Calculated properties

AuFeSe2 (Amm2)
functional: GGA-PBEsol
lattice parameter a: 17.14 Å
cell length b: 4.086 Å
lattice parameter c: 7.404 Å
calculated density: 7.894 g/cm^3
average nearest-neighbor distance: 2.450 Å

rock-salt zinc telluride
functional: GGA-PBEsol
remark: without LO-TO splitting
top zone-centre optical mode: 91 cm-1
lab value: ZnTe (zinc blende, F-43m): highest zone-centre phonon 177 cm⁻¹ (single crystal, 300 K, off-resonance Raman)

AuCu3Sn4 (Pmma), -1% biaxial strain parallel to (001)
functional: r²SCAN
lattice parameter a: 5.182 Å
cell length b: 4.133 Å
lattice parameter c: 14.68 Å
calculated density: 9.108 g/cm^3
average nearest-neighbor distance: 2.638 Å
shortest center-to-vertex distance in the Au coordination polyhedron: 2.591 Å

Mo2S3Te, nanosheet, biaxial strain ε∥ = +1.5%
functional: GGA-PBEsol
electron effective mass: 0.47 m0

TaMo3S5Se3 (Pm), [001] axis strained by +1.5%, remaining dimensions unchanged
functional: PBE+D3(BJ)
average nearest-neighbor distance: 2.443 Å
shortest center-to-vertex distance in the S coordination polyhedron: 2.407 Å
longest S bond length in the first coordination shell: 2.439 Å

KFe2As2 (I4/mmm)
functional: GGA-PBEsol
formation energy per atom: -0.31 eV atom⁻¹

InCuO (Cmme)
functional: LDA
lattice parameter a: 5.868 Å
cell length b: 8.543 Å
lattice parameter c: 3.853 Å
calculated density: 6.684 g/cm^3
average nearest-neighbor distance: 1.972 Å

RuCoAl2 (P4/mmm)
functional: SevenNet-0 (machine-learned potential)
bulk modulus B: 194 GPa